DFT results

| formula | symmetry | system | theory | remark | result | expt. |
|---|---|---|---|---|---|---|
| Ge3Si2C | P3m1 | (10-10) in-plane biaxial strain of -1% | GFN1-xTB (tight binding) | - | average volume per atom 19.6 Å3/atom | - |
| Hf2Pt6B | Fm-3m | - | WC | - | DOS near E_F (about ±0.2 eV) 0.980 states/eV per atom | - |
| Fe4Co4SiGe3 | Pm | - | r2SCAN meta-GGA | - | DOS near E_F (about ±0.4 eV) 0.619 states/eV per atom; electron spin polarization in an energy window around E_F -48.43 %; maximum local spin moment 2.850 μ_B | - |
| KDyO2 | R-3m | - | DFT (PBEsol) | - | magnetization M 1.25 Bohr magnetons per atom | - |
| YAlO2S | P4mm | -3.6% biaxial (001) strain at constant perpendicular cell length | LAK | - | strong-absorption onset (α = 10 μm⁻¹) 5.109 eV; reflectivity R(λ = 589 nm) 12.97 %; real part of the complex refractive index at 589 nm 2.126; optical extinction coefficient at a wavelength of 589 nm 0.000; real part of the complex refractive index at 193 nm 2.736; optical extinction coefficient at a wavelength of 193 nm 0.666 | - |
| Ir3Fe3Cu2 | Cmmm | - | HSE06 hybrid DFT | - | average volume per atom 13.2 Å3/atom | - |
| HfPdMn | I4mm | - | DFT (PBEsol) | - | transverse sound velocity v_t of the polycrystalline aggregate 2.238 km/s; θ_D^el 295.9 K | - |
| Ta4V5 | P-3m1 | - | SevenNet-0 (machine-learned potential) | - | polycrystalline shear modulus in the Voigt-Reuss-Hill approximation 39.57 GPa; VRH-averaged elastic modulus E 111.3 GPa; elastic modulus C11 247.5 GPa; elastic modulus C12 163.7 GPa; elastic modulus C13 179.3 GPa; elastic modulus C33 260.7 GPa | - |
| LiCuPb2Cl6 | R3 | - | DFT-LDA | doubtful: it relaxed to a cell whose proportions differ from the given one's by over 8% | E_form -1.26 eV atom⁻¹ | - |
| CsKIn2F6 | R3 | +2.4% biaxial (10-10) strain at constant perpendicular cell length | DFT (PBEsol) | doubtful | direction-averaged hole mass m_h (harmonic mean) 1.601 m₀ | - |
| CrRh | R-3m | - | WC | not the ground state; doubtful: it includes the strain energy of another functional's geometry | relative energy vs. the Pmma polymorph 137.4 meV per atom | - |
| TaNb3S8 | Imm2 | - | rev-vdW-DF2 | - | DOS near E_F (about ±0.4 eV) 0.692 states/eV per atom | - |
| SnIBr2 | C2/m | (001) in-plane biaxial strain of -1% | rev-vdW-DF2 | - | E_strained − E_unstrained 0.666 meV per atom; avg. in-plane stress (+ = tension) -0.213 GPa | - |
| Sc4C2SbAs | P-6m2 | - | WC | - | DOS near E_F (about ±0.2 eV) 0.311 states/eV per atom | - |
| TaTi2Cr4Mo | Pmmm | - | MACE-MPA-0 (machine-learned potential) | - | polycrystalline shear modulus in the Voigt-Reuss-Hill approximation 62.73 GPa; VRH-averaged elastic modulus E 169.6 GPa; Poisson's ratio from the Hill-averaged bulk and shear moduli 0.352; polycrystalline P-wave velocity 5.677 km/s; transverse sound velocity v_t of the polycrystalline aggregate 2.716 km/s; θ_D^el 375.7 K | - |
| K4Cu2AsSb | Amm2 | -2% [100] uniaxial strain | HSE06 hybrid DFT | - | average volume per atom 30.7 Å3/atom | - |
| SiS2 | P6_3/mmc | - | r2SCAN+D3(BJ) | - | average volume per atom 18.0 Å3/atom | SiS2 (I-42d): volume = 21.34 Å³/atom (diffraction) |
| SnZnS2 | P6_3mc | - | HSE06 hybrid DFT | doubtful: it includes the strain energy of another functional's geometry | E_form -0.50 eV atom⁻¹ | - |
| Zr2Te | P63/mmc | - | r2SCAN meta-GGA | - | elastic modulus C33 216.1 GPa; elastic modulus C44 71.15 GPa; Poisson's ratio from the Hill-averaged bulk and shear moduli 0.261; polycrystalline P-wave velocity 4.921 km/s; transverse sound velocity v_t of the polycrystalline aggregate 2.799 km/s; θ_D^el 318.6 K | - |
| Ru3Ge | Fm-3m | - | MACE-MPA-0 (machine-learned potential) | - | frequency of the lowest Γ-point optical mode (negative values denote imaginary frequencies) 109.2 1/cm | - |
| CaPtO3 | P6_322 | - | r2SCAN+D3(BJ) | - | average volume per atom 13.6 Å3/atom | CaPtO3 (Cmcm): volume = 11.40 Å³/atom (diffraction) |
| VCr7 | P4/mmm | - | PET-OMat-S (machine-learned potential) | - | elastic modulus C44 83.20 GPa; Poisson's ratio from the Hill-averaged bulk and shear moduli 0.288; polycrystalline P-wave velocity 6.984 km/s; transverse sound velocity v_t of the polycrystalline aggregate 3.809 km/s; θ_D^el 556.7 K | - |
| Hf2RuAl3 | P6_3/mmc | - | MACE-MPA-0 (machine-learned potential) | - | polycrystalline shear modulus in the Voigt-Reuss-Hill approximation 68.97 GPa; VRH-averaged elastic modulus E 178.6 GPa; elastic modulus C11 214.1 GPa; elastic modulus C12 107.1 GPa; elastic modulus C13 104.1 GPa; elastic modulus C33 250.2 GPa | - |
| Ca4Zn2As2BiSb | Cm | - | PET-OMAD-S+D3(BJ) (machine-learned potential) | - | compression modulus 48 GPa | - |